{"formula": "Ru2Ir3Zn", "sg": "P4/mmm", "xc": "PET-OMAD-S (machine-learned potential)", "elastic modulus C44 [GPa]": 161.6, "Poisson's ratio (Hill)": 0.247, "vL (polycrystal) [km s⁻¹]": 5.447, "transverse acoustic velocity vT in polycrystalline form [km s⁻¹]": 3.156, "elastic Debye temperature θD [K]": 435.7}
{"formula": "Cd2ZnSe3", "sg": "P31m", "case": "(10-10) facet, d_slab = 18.8 Å", "xc": "HSE06", "computed Eg [eV]": 2.13, "lab value": "bulk Cd2ZnSe3 (alloy, P63mc): band gap = 1.99 eV (295 K, photoluminescence)"}
{"formula": "orthorhombic SiAs2", "sg": "Pbam", "case": "sheet, 3 layers", "xc": "PBEsol+D3", "CBM depth below vacuum [eV]": 4.06}
{"formula": "MgPdF4", "sg": "Cmmm", "case": "(010) facet, d_slab = 6.7 Å", "xc": "HSE06", "ionization potential (IP) [eV]": 8.35}
{"formula": "beta-LiSn", "sg": "I4_1/amd", "case": "(001) facet, d_slab = 10.7 Å", "xc": "HSE06", "work function φ [eV]": 3.83}
{"formula": "Pb2SeTe", "sg": "P2/m", "case": "(110) facet, d_slab = 11.5 Å", "xc": "r2SCAN", "CBM depth below vacuum [eV]": 3.99}
{"formula": "Ni3Zn", "sg": "I4/mmm", "xc": "r2SCAN+rVV10", "DOS within ~0.4 eV of EF [states/eV per atom]": 0.778, "spin polarization around the Fermi energy [%]": -50.46, "maximum spin magnetic moment on a single atom [μ_B]": 0.516}
{"formula": "TiAuAl", "sg": "I4mm", "case": "(110) facet, d_slab = 8.3 Å", "xc": "AM05", "remark": "doubtful: it includes the strain energy of another functional's geometry", "E_surf [J/m²]": 1.74}
{"formula": "W3Si5C8", "sg": "Cm", "xc": "WC", "DOS within ~0.4 eV of EF [states/eV per atom]": 0.221}
{"formula": "Lu2C3N6", "sg": "R32", "case": "As_N defect, substituted fraction x = 1/18", "xc": "HSE06", "computed largest spacing between adjacent energy levels near the Fermi level [eV]": 3.629, "computed electronic gap between occupied and empty levels [eV]": 3.629}
{"formula": "Ti5Mo", "sg": "P-1", "case": "(110) facet, d_slab = 5.3 Å", "xc": "PBEsol", "E_surf [J/m²]": 2.36}
{"formula": "Sr2Pd", "sg": "Pnma", "case": "(001) surface, 14.5 Å film", "xc": "PET-MAD-S 1.6 (machine-learned potential)", "E_surf [J/m²]": 0.46}